First-principles data

crystal; space group; theory; remark; volume [Å³/atom]; measured
ordered CaPb2Te0.5Se1.5S; #25; hybrid DFT (HSE06); -; 28.5; -
ordered Cu2Sn0.5Si0.5S3; #8; DFT-PBEsol; -; 18.3; -
Sc6ZnBi2; #189; DFT-PBEsol; -; 22.7; -
ordered BiSeI0.75Cl0.25; #6; DFT (r2SCAN); -; 34.1; -
W3SeO12; #5; DFT-PBEsol; -; 11.0; -
BaSrNiF6; #156; DFT-PBEsol; -; 13.3; -
Zn2Si; #225; TM; -; 16.1; -
CaAgTeI; C2/m; SevenNet-l3i5+D3(BJ) (machine-learned potential); -; 31.3; -
LiCu2TaS4; #111; WC; -; 22.8; -
V3Al; #65; PET-MAD-S 1.6 (machine-learned potential); -; 13.8; -
Ta4W; #87; r2SCAN+SOC; -; 17.6; -
Zr6C5O; #12; DFT (r2SCAN); -; 12.9; -
Ta2MoOs; #225; SevenNet-l3i5 (machine-learned potential); -; 16.5; -
ordered Hg0.6Zn0.4S; #8; DFT-PBEsol; -; 22.7; -
HfCrP; #189; HSE03; -; 14.1; -
Ti3NiS6; R-3; DFT (r2SCAN); -; 16.9; volume 16.95 Å³/atom (diffraction)
LaY3Lu2N6; #5; DFT-PBEsol; -; 14.5; -
Zn2SiO4 (zinc silicate); #121; DFT (r2SCAN); -; 12.3; Zn2SiO4 (R-3): volume 12.42 Å³/atom (diffraction)
Ni6AlCu; C2/m; DFT (r2SCAN); -; 10.9; -
La4Au3Cu; #25; PET-OMat-S (machine-learned potential); -; 27.3; -
Pb3SnS3Se; R3m; DFT (r2SCAN); -; 26.8; -
NiAl2; #12; DFT (r2SCAN); -; 13.2; -
CrIr5; #38; PET-OMat-S (machine-learned potential); -; 14.1; -
Na2GaF5; C2/m; DFT-PBEsol; doubtful: it relaxed to a cell whose proportions differ from the given one's by over 8%; 13.2; -
BaWFeP2; I-4m2; DFT-PBEsol; -; 19.2; -
BeZn3S2Se2; #160; hybrid DFT (HSE06); -; 20.0; -
BiSb (bismuth antimonide); #160; PET-OMAD-S (machine-learned potential); -; 32.3; -
CdSiPAs; #9; PET-OMat-S (machine-learned potential); -; 23.2; -
Na5SbO5; #12; DFT-PBEsol; -; 13.1; -
delta′-dititanium nitride; -; DFT (r2SCAN); -; 12.6; volume 12.58 Å³/atom (diffraction)
BaSrCu3O5; Amm2; DFT-PBEsol; -; 13.9; -
MgTi4N5; #71; SevenNet-l3i5 (machine-learned potential); -; 9.7; -